compound, symmetry, functional, average volume per atom [Å^3/atom], observed
SmNiSb2, P4/nmm, r2SCAN, 23.0, -
Y4Cu6MnS10, P-1, r2SCAN, 17.9, -
C12H28N12O2, P-1, r2SCAN+rVV10, 8.1, "volume = 8.55 Å³/atom (173 K, diffraction)"
nitrosyl fluoride, P212121, r2SCAN+rVV10, 13.4, -
MgAg6Al2, C2/c, r2SCAN, 16.9, -
ScRh4Ge2, Pnma, r2SCAN, 14.8, -
Ca2NiRh4As3, P-4m2, r2SCAN, 17.2, -
Ca2Cu4AgGe3, P-4m2, r2SCAN, 17.6, -
V2Al5, P4/mbm, r2SCAN, 16.0, -
Mn4GaAl3, Pmmm, r2SCAN, 13.9, -
SrIr2GeSi, I4mm, r2SCAN, 18.4, -
CuV2Te4, Pm, r2SCAN, 25.1, -
Ca2CrTaO6, I4/m, r2SCAN+U, 11.6, -
Li2AlF5, Cmcm, r2SCAN, 10.7, -
Hf2(PO4)2(SeO4), Cc, r2SCAN, 15.6, -
LaPdAuGa2, P4/nmm, r2SCAN, 20.2, -
RuSe, P4/nmm, r2SCAN+rVV10, 20.5, -
K2Cl3F6, P-1, r2SCAN, 19.4, -
Mg2TaNi3Bi3, Cc, r2SCAN, 19.4, -
La(OH)Br2, P21/m, r2SCAN+rVV10, 20.6, -
CaCoSi2, R-3m, r2SCAN, 17.1, -
Yb6Cl13, C2/c, r2SCAN, 24.3, -
Na2Cu2TiSe4, C2/m, r2SCAN, 19.9, -
CaAuAl2, Cmcm, r2SCAN, 20.1, -
ScMgGaAl, Pmmm, r2SCAN, 18.2, -
KCm2NbO6, C2/m, r2SCAN, 14.9, -
Sr3Co2O6, C2/m, r2SCAN+U, 13.6, -
MnNi5Pt2, Pbam, r2SCAN, 12.3, -
Sr2NpO4, Pbam, r2SCAN, 16.3, -
YMn2B6, Immm, r2SCAN, 9.1, -
KNaMnI4, P21/m, r2SCAN+U+rVV10, 38.6, -
Mg5In4Bi, P4/mmm, r2SCAN, 23.8, -